compound, symmetry, system, theory, cell volume per atom [A^3/atom], expt.
In4Al3As2Bi5, R3m, -, CAM-B3LYP, 32.4, -
Ni2ZrSi2, #139, "biaxial ε∥ = -2.25%, (110) plane", HSE12s, 13.1, unstrained Ni2ZrSi2 (I4/mmm): volume = 13.61 Å³/atom (diffraction)
Bi2O2S, #164, "biaxial ε∥ = -2%, (0001) plane", HSE06, 17.9, -
Rh3Cu, #139, -, HSE06, 13.1, -